Ir3CuAl4 (P4/mmm)
functional: r2SCAN
density: 11.69 g/cm³
mean distance to the nearest neighbour: 2.580 Å
lattice constant a: 2.971 Å
lattice constant c: 12.04 Å
mean distance from the Ir site to its 8 nearest neighbours: 2.593 Å

RhPtAl<sub>2</sub> (Fm-3m, cubic)
functional: r2SCAN
density: 10.59 g/cm³
mean distance to the nearest neighbour: 2.617 Å
lattice constant a: 6.044 Å
shortest distance from Rh to another atom: 2.617 Å

FeCoB (Ima2, orthorhombic)
functional: r2SCAN
density: 7.858 g/cm³
mean distance to the nearest neighbour: 2.127 Å
lattice constant a: 4.169 Å
lattice constant b: 5.046 Å
lattice constant c: 5.046 Å
mean distance from Fe to its 15 nearest neighbours: 2.476 Å

TlLiZn<sub>3</sub>O<sub>4</sub> (Cm, monoclinic)
functional: r2SCAN
density: 7.017 g/cm³
mean distance to the nearest neighbour: 2.025 Å
lattice constant a: 11.09 Å
lattice constant b: 3.428 Å
lattice constant c: 8.021 Å
β of the conventional cell: 133.0 °

VMoSe3Te (P3m1)
functional: r2SCAN+D3(BJ)
density: 6.561 g/cm³
mean distance to the nearest neighbour: 2.544 Å
lattice constant a: 3.382 Å
lattice constant c: 13.06 Å
mean distance from the V site to its 6 nearest neighbours: 2.502 Å

InAl<sub>2</sub>GaO<sub>6</sub> (Cm, monoclinic)
functional: HSE06
density: 5.149 g/cm³
mean distance to the nearest neighbour: 1.843 Å
lattice constant a: 12.35 Å
lattice constant b: 3.068 Å
lattice constant c: 5.840 Å
β of the conventional cell: 102.9 °

ScZrRuPt (F-43m, cubic), +1% biaxial strain parallel to (001)
functional: r2SCAN
density: 10.28 g/cm³
mean distance to the nearest neighbour: 2.831 Å
shortest distance from Ru to its first shell of neighbours: 2.831 Å
longest distance from Ru to its first shell of neighbours: 2.831 Å
strain normal to the (001) plane: -2.128 %

FeO (Cmcm)
functional: PBEsol
density: 5.540 g/cm³
mean distance to the nearest neighbour: 1.965 Å
lattice constant a: 3.444 Å
lattice constant b: 5.966 Å
lattice constant c: 4.193 Å
mean distance from the Fe site to its 4 nearest neighbours: 2.026 Å
experiment: FeO (wüstite, Fm-3m): density = 5.7 g/cm³

YScO<sub>3</sub> (P2<sub>1</sub>/m, monoclinic)
functional: r2SCAN
density: 4.580 g/cm³
mean distance to the nearest neighbour: 2.080 Å
lattice constant a: 5.882 Å
lattice constant b: 3.816 Å
lattice constant c: 5.946 Å
β of the conventional cell: 98.81 °
experiment: YScO3 (perovskite, Pnma): density = 4.931 g/cm³ (from unit-cell volume)

LaAg3Ga (I4mm)
functional: r2SCAN
density: 8.129 g/cm³
mean distance to the nearest neighbour: 2.746 Å
lattice constant a: 4.296 Å
lattice constant c: 11.78 Å
mean distance from the La site to its 18 nearest neighbours: 3.566 Å

Mg<sub>4</sub>RhCd (P4/mmm, tetragonal)
functional: r2SCAN
density: 4.574 g/cm³
mean distance to the nearest neighbour: 2.843 Å
lattice constant a: 3.265 Å
lattice constant c: 10.64 Å
mean distance from the Cd site to its 8 nearest neighbours: 2.996 Å

pyrite-type PdSe<sub>2</sub>, +2.25% biaxial strain parallel to (001)
functional: PBEsol
density: 7.408 g/cm³
mean distance to the nearest neighbour: 2.477 Å
longest distance from Se to its first shell of neighbours: 2.621 Å
experiment: unstrained PdSe2 (distorted pyrite-type orthorhombic, Pbca): density = 6.77 g/cm³

LuCuGe (P63/mmc)
functional: r2SCAN
density: 9.601 g/cm³
mean distance to the nearest neighbour: 2.595 Å
lattice constant a: 4.146 Å
lattice constant c: 7.232 Å
mean distance from the Ge site to its 3 nearest neighbours: 2.393 Å

Nb<sub>2</sub>IrCo<sub>3</sub> (R-3m, rhombohedral)
functional: r2SCAN
density: 11.54 g/cm³
mean distance to the nearest neighbour: 2.528 Å
lattice constant a: 4.759 Å
lattice constant c: 12.20 Å
mean distance from the Nb site to its 16 nearest neighbours: 2.867 Å

Ga<sub>6</sub>PN<sub>3</sub>Sb<sub>2</sub> (Cm, monoclinic)
functional: r2SCAN
density: 5.369 g/cm³
mean distance to the nearest neighbour: 2.092 Å
lattice constant a: 16.69 Å
lattice constant b: 3.405 Å
lattice constant c: 8.045 Å
β of the conventional cell: 96.20 °

Ca2AlTaO6 (Fm-3m)
functional: r2SCAN
density: 5.657 g/cm³
mean distance to the nearest neighbour: 2.050 Å
lattice constant a: 7.669 Å
mean distance from the Ca site to its 12 nearest neighbours: 2.712 Å

NaYLuF<sub>7</sub> (Amm2, orthorhombic)
functional: r2SCAN
density: 4.270 g/cm³
mean distance to the nearest neighbour: 2.199 Å
lattice constant a: 4.257 Å
lattice constant b: 6.916 Å
lattice constant c: 11.09 Å
mean distance from the Na site to its 10 nearest neighbours: 2.994 Å

CoIn<sub>2</sub> (I4/mcm, tetragonal)
functional: PBEsol
density: 8.748 g/cm³
mean distance to the nearest neighbour: 2.649 Å
lattice constant a: 6.230 Å
lattice constant c: 5.645 Å
mean distance from the Co site to its 10 nearest neighbours: 2.684 Å
experiment: CoIn2 (CuMg2 type, Fddd): density = 8.68 g/cm³

Cs<sub>2</sub>NaTa<sub>3</sub>O<sub>9</sub> (P-3m1, trigonal)
functional: HSE06
density: 8.148 g/cm³
mean distance to the nearest neighbour: 2.185 Å
lattice constant a: 5.733 Å
lattice constant c: 6.986 Å
mean distance from the Cs site to its 12 nearest neighbours: 2.877 Å

Hf<sub>3</sub>ZrN<sub>4</sub>Se<sub>2</sub> (Cm, monoclinic)
functional: HSE06
density: 9.303 g/cm³
mean distance to the nearest neighbour: 2.283 Å
lattice constant a: 14.66 Å
lattice constant b: 3.615 Å
lattice constant c: 6.260 Å
β of the conventional cell: 115.3 °

GaAl<sub>2</sub>B<sub>2</sub>Sb<sub>5</sub> (Imm2, orthorhombic)
functional: r2SCAN
density: 5.117 g/cm³
mean distance to the nearest neighbour: 2.493 Å
lattice constant a: 4.072 Å
lattice constant b: 4.079 Å
lattice constant c: 29.46 Å
mean distance from the Sb site to its 4 nearest neighbours: 2.520 Å

Mg<sub>2</sub>Ta<sub>2</sub>O<sub>7</sub> (C2/m, monoclinic)
functional: r2SCAN
density: 5.832 g/cm³
mean distance to the nearest neighbour: 1.891 Å
lattice constant a: 6.541 Å
lattice constant b: 8.766 Å
lattice constant c: 5.293 Å
β of the conventional cell: 101.3 °

CdHg<sub>2</sub>ZnTe<sub>4</sub> (Amm2, orthorhombic)
functional: r2SCAN
density: 6.731 g/cm³
mean distance to the nearest neighbour: 2.748 Å
lattice constant a: 4.559 Å
lattice constant b: 9.140 Å
lattice constant c: 12.90 Å
mean distance from Cd to its 4 nearest neighbours: 2.812 Å

Au<sub>3</sub>N (Pm-3m, cubic)
functional: r2SCAN
density: 12.79 g/cm³
mean distance to the nearest neighbour: 2.141 Å
lattice constant a: 4.282 Å
mean distance from the Au site to its 2 nearest neighbours: 2.141 Å

Ti4CoIrAl4 (P-1)
functional: r2SCAN
density: 6.066 g/cm³
mean distance to the nearest neighbour: 2.569 Å
lattice constant a: 5.008 Å
lattice constant b: 5.491 Å
lattice constant c: 5.984 Å
mean distance from Co to its 8 nearest neighbours: 2.584 Å

ZnNi2Ga (Fm-3m)
functional: r2SCAN
density: 8.934 g/cm³
mean distance to the nearest neighbour: 2.479 Å
lattice constant a: 5.726 Å
mean distance from the Ni site to its 8 nearest neighbours: 2.479 Å

ScAlGe (Cmcm, orthorhombic)
functional: r2SCAN
density: 4.478 g/cm³
mean distance to the nearest neighbour: 2.694 Å
lattice constant a: 3.921 Å
lattice constant b: 9.928 Å
lattice constant c: 5.508 Å
mean distance from the Ge site to its 9 nearest neighbours: 2.762 Å
experiment: a = 3.934, b = 9.928, c = 5.519 Å (cell quoted from ICSD entry 608009, on the paper's own axes)

LiBeSb (P4/nmm, tetragonal)
functional: r2SCAN
density: 4.494 g/cm³
mean distance to the nearest neighbour: 2.559 Å
lattice constant a: 3.889 Å
lattice constant c: 6.730 Å
mean distance from the Be site to its 10 nearest neighbours: 2.908 Å

Cd<sub>2</sub>ZrO<sub>4</sub> (Pbam, orthorhombic)
functional: r2SCAN
density: 6.907 g/cm³
mean distance to the nearest neighbour: 2.146 Å
lattice constant a: 5.531 Å
lattice constant b: 10.21 Å
lattice constant c: 3.235 Å
mean distance from the Cd site to its 6 nearest neighbours: 2.368 Å

TaNb<sub>3</sub>As<sub>4</sub> (C2, monoclinic)
functional: r2SCAN
density: 8.995 g/cm³
mean distance to the nearest neighbour: 2.620 Å
lattice constant a: 4.883 Å
lattice constant b: 11.76 Å
lattice constant c: 4.883 Å
β of the conventional cell: 90.09 °

MgCdSe2 (I-42d)
functional: r2SCAN
density: 4.446 g/cm³
mean distance to the nearest neighbour: 2.592 Å
lattice constant a: 6.033 Å
lattice constant c: 12.09 Å
mean distance from the Se site to its 4 nearest neighbours: 2.615 Å

SnS<sub>2</sub> (Pnnm, orthorhombic)
functional: r2SCAN
density: 3.850 g/cm³
mean distance to the nearest neighbour: 2.357 Å
lattice constant a: 5.315 Å
lattice constant b: 7.012 Å
lattice constant c: 4.231 Å
mean distance from the Sn site to its 6 nearest neighbours: 2.917 Å
experiment: SnS2 (α): density = 4.5 g/cm³